Ga2BiP (I-42d), Sn on Bi's site by the study of a defect (r²SCAN, against HSE06's band edges) => defect's formation energy in mid-gap, under the growth that favours it 0.24 eV
(001) LaPd₂Au surface (Pmma) by r2SCAN meta-GGA => work function 3.83 eV
ScHfSi2 (Amm2) by r2SCAN meta-GGA => volume 17.4 Å³/atom
SmCdGa (P6̄2m), pair: Cd Ga by a learned potential => cost of the cheapest exchange of two atoms by a learned potential, in cells that it relaxed and DFT didn't 0.28 eV, height of the lowest other order in the smallest cells, or in any if it lies clearly below the crystal, by a learned potential, in cells that it relaxed and DFT didn't 23 meV per atom
NaMgSb (P4/nmm) by the study of doping limits (r²SCAN, against HSE06's band edges) => n-type doping limit below the conduction-band bottom -0.106 eV, p-type doping limit above the valence-band top -0.23 eV
CaPr₇Nb₈O₃₂ (C2) by r2SCAN meta-GGA (remark: 4f moments left out; the magnetic order is undecided) => net magnetic moment 0.01 μB/atom
Ba3Sr4O7 (R-3m) by r2SCAN meta-GGA => shear modulus 48 GPa, Young's modulus 121 GPa
ZrNb₂C₃ (Immm) by r2SCAN meta-GGA => formation energy -0.77 eV/atom
lanthanum monoiodide (P6₃/mmc) by r2SCAN meta-GGA => formation energy -1.26 eV/atom
Sb2OS2 (P4/nmm) by r²SCAN+D4 => volume 19.9 Å³/atom; vs measured: Sb2OS2 (P-1): volume = 22.01 Å³/atom (diffraction)
Ba3Fe2O6 (P21/c) by r2SCAN meta-GGA => bulk modulus 40 GPa
ilmenite-type LiNbO3 (R-3), no spin by r²SCAN+rVV10 => formation energy -2.80 eV/atom; vs measured: LiNbO3 (R3c): formation enthalpy = -1338 kJ/mol, or -2.774 eV/atom
brownmillerite-type C2A by HSE06 hybrid DFT => calculated least direct gap 5.30 eV
Nb₃Mo₃AlSn (R3) by r2SCAN meta-GGA => shear modulus 94 GPa, Young's modulus 244 GPa
PrNi5B2 (Immm), (103) surface by RPBE (remark: on (103), next to Ni) => barrier to splitting gaseous CH4 in RPBE 0.982 eV, transition-state energy for splitting CH4 in RPBE 0.98 eV
Ga₂SiS (I4̄2d) by HSE06 with spin-orbit coupling => excess of the least direct gap over the band gap by HSE06 with spin-orbit coupling 0.21 eV, narrowing of HSE06's band gap by spin-orbit coupling 0.02 eV